First-principles data

Formula & Space group & System & observed & Theory & Remark & Result \\
\hline
Sn2WMoS8 & P3m1 & uniaxial strain ε = -1% along [1-100] & - & rev-vdW-DF2 & doubtful: the cells may differ in a second way, such as a distortion that only some of them made, so their differences needn't come from the stated change & strain energy 0.676 meV/atom \\
Y3RuPb3Ge2 & P-62m & - & - & HSE06 & - & cell volume per atom 24 Å³ per atom \\
TiCrMn2Rh12 & I4/mmm & - & - & PET-OMat-S (machine-learned potential) & - & polycrystalline shear modulus in the Voigt-Reuss-Hill approximation 136.0 GPa; Hill-averaged Young's modulus 318.7 GPa; single-crystal elastic constant C11 274.3 GPa; single-crystal elastic constant C12 88.42 GPa; single-crystal elastic constant C13 109.6 GPa; single-crystal elastic constant C33 297.3 GPa \\
CaMgNiGa2 & P4/mmm & at 1.5 GPa & - & LAK & - & electronic DOS in a window of about ±0.2 eV centered on the Fermi energy 0.442 states/eV per atom \\
Ti3GeO & Pm-3m & - & - & r²SCAN+SOC & - & magnetic moment per atom 0.6 μB per atom \\
Y5HfN6 & C2/m & at 5 GPa & - & r2SCAN & - & cell volume per atom 14 Å³ per atom \\
BaZn2As2 & P-3m1 & -1% biaxial strain in the (0001) plane & - & PBEsol & doubtful: the gap is so narrow that the bands may be inverted & orientationally averaged effective hole mass (harmonic average) 0.131 m₀ \\
CsClF2 & P6_3/mmc & - & - & r2SCAN & - & calculated E_gap 4.1 eV \\
Sn6GeSi5 & P3m1 & - & - & GFN1-xTB (tight binding) & - & polycrystalline shear modulus in the Voigt-Reuss-Hill approximation 21.30 GPa; Hill-averaged Young's modulus 57.03 GPa; single-crystal elastic constant C11 84.60 GPa; single-crystal elastic constant C12 37.13 GPa; single-crystal elastic constant C13 44.17 GPa; single-crystal elastic constant C33 118.4 GPa \\
Np3Se4 & I-43d & uniaxial strain ε = +2.4% along [001] & - & PBEsol & - & electronic DOS in a window of about ±0.4 eV centered on the Fermi energy 2.596 states/eV per atom; spin polarization P close to the Fermi level 96.50 %; highest spin moment of any atom 3.780 Bohr magnetons; strain energy 5.287 meV/atom; uniaxial tensile stress (negative in compression) 3.108 GPa \\
Cs2PdO2 & Immm & - & - & HLE17 & - & orientationally averaged effective hole mass (harmonic average) 2.001 m₀ \\
PbAg2GeO4 & I222 & P = 16 GPa & - & r2SCAN & - & cell parameter a 5.728 Å; unit-cell parameter b 5.855 Å; length of lattice vector c 6.219 Å; volumetric mass density 8.910 g/cm^3; average distance from each atom to its closest neighbor 1.964 Å; shortest Ag nearest-neighbour distance 2.202 Å \\
Ca2SnSe4 & Cmmm & - & - & PBEsol & doubtful & effective mass of electrons 0.15 m₀ \\
Rb2Hg3Pb2S8 & P-1 & - & - & r2SCAN & - & volumetric mass density 5.367 g/cm^3; average distance from each atom to its closest neighbor 2.586 Å; cell parameter a 6.939 Å; unit-cell parameter b 8.018 Å; length of lattice vector c 9.133 Å; mean Pb-site bond distance (CN = 4) 2.517 Å \\
C26H16 & P-1 & at 2 GPa & C26H16 (P-1) at ambient pressure: volume 9.28 Å³/atom (123 K, diffraction) & LDA & - & cell volume per atom 8 Å³ per atom \\
La4Ge2SSe & Cmmm & - & - & r2SCAN & - & distance from lanthanum to the furthest atom in its first coordination sphere 3.110 Å \\
LaCuInGa2 & Imm2 & - & - & r2SCAN & - & heat of formation -0.6 eV per atom \\
Mo3Pt5 & Cmmm & - & - & BEEF-vdW & - & heat of formation -0.2 eV per atom \\
Mn2FePtNi2 & P3m1 & - & - & PET-OMat-S (machine-learned potential) & without LO-TO splitting & maximum zone-center phonon frequency (no LO-TO splitting) 241 1/cm \\
In5N2P2Sb & R3m & - & - & SevenNet-0 (machine-learned potential) & - & heat of formation 0.1 eV per atom \\
Ca3RuS6 & R-3c & - & - & PBEsol+DMFT & - & largest local d moment surviving at long times in the paramagnet 0.286 Bohr magnetons; largest instantaneous d-shell magnetic moment 1.533 Bohr magnetons; quasiparticle mass enhancement 1.123 \\
LaPdCuZn & R3m & ε_biax = -1.5% in the (0001) plane & - & mBEEF & - & electronic DOS in a window of about ±0.2 eV centered on the Fermi energy 0.575 states/eV per atom; avg. Fermi velocity vF 5.240 10⁵ m/s \\
ScNiCr2O6 & R3 & - & - & MS-PBEl & not the ground state & electronic DOS in a window of about ±0.2 eV centered on the Fermi energy 0.484 states/eV per atom; spin polarization P close to the Fermi level 100 %; highest spin moment of any atom 2.674 Bohr magnetons \\
Na2Ga2GeSn & P-6m2 & - & - & r²SCAN+SOC & doubtful & electronic DOS in a window of about ±0.2 eV centered on the Fermi energy 0.325 states/eV per atom \\